Mg2FeH6 (Fm-3m): calculated and measured properties

Formation energy. Calculations give -0.365 eV/atom with MACE-MPA-0 (machine-learned potential), -0.382 eV/atom with DFT-PBEsol, -0.357 eV/atom with HSEsol, -0.338 eV/atom with SevenNet-0 (machine-learned potential), -0.276 eV/atom with hybrid DFT (HSE06), -0.31 eV/atom with PET-OMat-S (machine-learned potential), -0.284 eV/atom with RPA@r2SCAN, -0.367 eV/atom with SCAN, -0.32 eV/atom with DFT (r2SCAN), -0.499 eV/atom with DFT (LDA), -0.28 eV/atom with the RPA on formation and cohesion (on PBE's orbitals) and -0.295 eV/atom with DFT-PBE. Experiment gives -232 kJ/mol, or -0.267 eV per atom (formation enthalpy, from the van 't Hoff equation), -232.2 kJ/mol, or -0.2674 eV/atom (formation enthalpy) and -247.2 kJ/mol, or -0.2847 eV/atom (formation enthalpy).

Lattice constant a. Calculations give 6.332 Å with hybrid DFT (HSE06), 6.345 Å with DFT (r2SCAN), 6.399 Å with DFT-PBE and 6.336 Å with DFT-PBEsol. In the lab it is 6.43 Å (diffraction).

Volume. Calculations give 7.203 Å³/atom with MACE-MPA-0 (machine-learned potential), 7.51 Å³/atom with BLYP, 7.29 Å³/atom with DFT-PBE, 7.066 Å³/atom with PET-OMAD-S (machine-learned potential), 7.066 Å³/atom with DFT-PBEsol, 7.285 Å³/atom with PET-OMat-S (machine-learned potential), 7.285 Å³/atom with SevenNet-0 (machine-learned potential), 6.95 Å³/atom with HSEsol, 6.849 Å³/atom with DFT (LDA), 7.123 Å³/atom with WC, 7.051 Å³/atom with hybrid DFT (HSE06), 7.028 Å³/atom with SCAN and 7.14 Å³/atom with DFT (r2SCAN). In the lab it is 7.38 Å³/atom (diffraction).